Simulation summary

- Sr2BeP2 (Cmc21), (100) facet, 3.9 Å thin film: HSE conduction band minimum below the vacuum level 2.44 eV
- AcFBrI, I(Br)^0 in a sheet, supercell of 36 atoms: r²SCAN (remark: doubtful) conduction band minimum below the vacuum level 2.85 eV
- BaCoF6 (R-3m), (11-20) surface, 7.3 Å film: r²SCAN conduction band minimum below the vacuum level 7.82 eV
- ordered Mg0.2Zn0.8Se (I-4), (100) facet, 18.0 Å thin film: DFT-LDA conduction band minimum below the vacuum level 4.86 eV
- Hf3TiBi2P2 (P3m1), (11-20) facet, 5.6 Å thin film: HSE (remark: doubtful) conduction band minimum below the vacuum level 4.12 eV
- CaH2PbO2Br2 (Cm), (010) facet, 9.7 Å thin film: HSEsol conduction band minimum below the vacuum level 2.48 eV
- CrGeO4 (I41md), (110) facet, 4.4 Å thin film: BEEF-vdW conduction band minimum below the vacuum level 6.74 eV
- In2AlAs3 (Cmc21), (110) facet, 12.4 Å thin film: N12-SX conduction band minimum below the vacuum level 3.55 eV
- LaIrSbO6 (P312), (11-20) facet, 5.3 Å thin film: HSE conduction band minimum below the vacuum level 4.56 eV
- GeS (R3m), (11-20) surface, 9.4 Å film: GGA-PBEsol conduction band minimum below the vacuum level 4.03 eV; vs measured: GeS (Pnma): electron affinity 4.11 eV (photoemission ionisation energy minus band gap)
- WSTe, Va(Te)^0 in a sheet, supercell of 48 atoms: r2SCAN+rVV10 (remark: doubtful) conduction band minimum below the vacuum level 4.93 eV
- ordered MgS0.2Se0.8 (Immm), (010) facet, 8.1 Å thin film: sX-LDA conduction band minimum below the vacuum level 3.69 eV
- AuRhO2 (P63/mmc), (10-10) facet, 13.3 Å thin film: r²SCAN conduction band minimum below the vacuum level 4.80 eV
- BaSbAsO6 (P312), (11-20) facet, 5.1 Å thin film: DFT-LDA conduction band minimum below the vacuum level 4.36 eV
- Mg2GaGe (P21/m), (010) surface, 4.0 Å film: r2SCAN+SOC conduction band minimum below the vacuum level 3.87 eV
- ordered Mg0.4Zn0.6Te (I-4m2), (100) facet, 6.6 Å thin film: r²SCAN conduction band minimum below the vacuum level 3.55 eV
- CsCdAs (P4/nmm), (100) facet, 6.9 Å thin film: r2SCAN+rVV10 conduction band minimum below the vacuum level 2.53 eV
- BaYb2NiO5, slab model of the (100) surface, ≈7 Å thick, Ni → Co substitution at the outermost Ni sites: r²SCAN (remark: 4f levels left out) conduction band minimum below the vacuum level 1.80 eV
- SiC, P(Si) in a sheet, 4.17% P-doped: HSE conduction band minimum below the vacuum level 2.41 eV
- GaBiO4 (Cmmm), (010) facet, 10.1 Å thin film: r²SCAN conduction band minimum below the vacuum level 7.44 eV
- BaBiS2F (P4/nmm), (100) facet, 10.5 Å thin film: HSE conduction band minimum below the vacuum level 4.44 eV
- ZrS2Br2, neutral Zr vacancy in a sheet, 30-atom cell: r2SCAN+D3(BJ)-ATM conduction band minimum below the vacuum level 6.15 eV
- In2AlP3 (Cmc21), (110) surface, 4.0 Å film: r²SCAN conduction band minimum below the vacuum level 3.36 eV
- Cu2ZnSiSSe3 (Cm), (010) facet, 11.5 Å thin film: r2SCAN+rVV10 conduction band minimum below the vacuum level 4.00 eV
- KSnH (Ama2), (100) facet, 14.0 Å thin film: TASK conduction band minimum below the vacuum level 2.24 eV
- LuBiO3 (Pnma), (100) facet, 6.1 Å thin film: GGA-PBEsol conduction band minimum below the vacuum level 2.97 eV
- RaO (Fm-3m), (110) facet, 10.0 Å thin film: r²SCAN conduction band minimum below the vacuum level 1.15 eV
- Hf2PtSe3Te3 (Cm), sheet, 1 layer: DFT-LDA (remark: doubtful: the cells may differ in a second way, such as a distortion that only some of them made, so their differences needn't come from the stated change) conduction band minimum below the vacuum level 4.72 eV
- CrSiTe3 (R-3), sheet, 2 layers: r2SCAN+D3(BJ) conduction band minimum below the vacuum level 4.54 eV
- Fr2ScAgCl6 (Fm-3m), (110) facet, 7.3 Å thin film: HISS+SOC conduction band minimum below the vacuum level 2.78 eV
- MgPb3SnS5 (R3m), (11-20) facet, 6.1 Å thin film: HSE conduction band minimum below the vacuum level 3.69 eV
- RbTlS (C2/m), (110) facet, 4.2 Å thin film: HISS conduction band minimum below the vacuum level 1.94 eV